DFT results

ZnCdMg4O6 (space group #164), -1% [11-20] uniaxial strain by DFT (PBEsol) => average transverse strain 0.247 %
LiBaAs (space group P-6m2), -1.2% biaxial strain in the (0001) plane by hybrid DFT (HSE06) => computed bandgap 1.22 eV
hexagonal close-packed lutetium by DFT (PBE) => average volume per atom 29.0 Å³ per atom; vs experimental value: volume 29.69 Å³/atom (diffraction)
ZrAl6SrO12 (space group #5), (100) biaxial strain, ε = -1% by DFT (LDA) => computed bandgap 3.24 eV
cubic cesium lead bromide (space group #221), +3% [110] uniaxial strain by PET-MAD-S 1.6 (machine-learned potential) => strain energy 1.838 meV/atom, stress along the uniaxial loading direction (positive for tension) 0.478 GPa
HfSnS3 (space group #62), -1% [010] uniaxial strain by RPBE => computed bandgap 0.89 eV
rhombohedral aluminum carbide, (11-20) biaxial strain, ε = +4.5% by DFT (PBE) => computed bandgap 0.90 eV; vs experimental value: unstrained Al4C3 (R-3m): band gap 2.3 eV (single crystal, optical absorption)
ordered AlP0.25As0.75 (space group #38) by DFT (PBE) (remark: without LO-TO splitting) => ω_max(Γ) 392 cm^-1
Zr2SrBaO6 (space group #63), (001) biaxial strain, ε = -0.8% by DFT (r2SCAN) => maximum first-shell O–neighbour separation r_max 2.113 Å, out-of-plane strain normal to (001) 0.578 %
rhombohedral Ni3Se2 (space group R32) by DFT (PBEsol) => a 5.942 Å, c 7.123 Å, density ρ 7.639 g/cc, avg. NN distance rNN 2.339 Å, shortest bond length from Se to its first coordination sphere 2.339 Å, maximum first-shell Se–neighbour separation r_max 2.366 Å; vs experimental value: a = 6.015, c = 7.286 Å (diffraction), density 7.287 g/cm³ (rhombohedral, X-ray density)
InCdScO4 (space group #160), (11-20) biaxial strain, ε = -2% by DFT (PBE) => average electron effective mass 0.28 m0
Si (space group Ia-3), -2% biaxial strain in the (001) plane by SCC-DFTB (tight binding) => lowest optical phonon frequency at Γ (imaginary shown as negative) 165.9 cm^-1